Simulation summary

Formula; Space group; Case; Method; Remark; Result; expt.
Sn2S3Se; Cm; Cm order; DFT (LDA); doubtful: it includes the strain energy of another functional's geometry; energy difference ΔE with respect to the P2/m ordered configuration 0.013 meV/atom; -
Cs₂PdF₆; Fm-3m; [111] axis strained uniaxially by +1%; DFT (r2SCAN); doubtful; "harmonic average of the effective mass of holes over crystal directions 5.782 m₀; strain-induced change in total energy -0.022 meV/atom"; -
zirconium titanate (ZrTiO₄); I-4m2; (001)-plane biaxial strain: +1.6%; DFT-PBE; -; computed Eg^dir 2.394 eV; unstrained ZrTiO4 (alloy, Pbcn): band gap 3.65 eV (diffuse reflectance at room temperature)
cobalt aluminide (CoAl); Pm-3m; lattice fixed to that of RuAl; DFT (r2SCAN); -; "density of states within about 0.2 eV of the Fermi energy 0.566 states/eV per atom; mean carrier speed at the Fermi energy 4.180 10⁵ m/s; degree of spin polarisation around EF 29.92 %; G_VRH 55.50 GPa; E_VRH 129.4 GPa; C11 98.15 GPa"; unstrained CoAl (B2, Pm-3m): Young's modulus 294 GPa
HZO (HfZrO₄); P4/mmm; -; DFT-PBEsol; -; cell volume per atom 11 Å3/atom; -
LuScTi2O7; C2/c; -; SevenNet-l3i5 (machine-learned potential); -; E_form -3.3 eV atom⁻¹; -
K₄Cl₃Br; R-3m; -; DFT-PBEsol; without LO-TO splitting; highest-frequency Γ mode without LO–TO splitting 188 cm^-1; -
Sc₂YInO₆; R3; (0001) biaxial strain, ε∥ = +1.5%, ε⊥ = 0; DFT-PBEsol; -; computed band gap 3.4 eV; -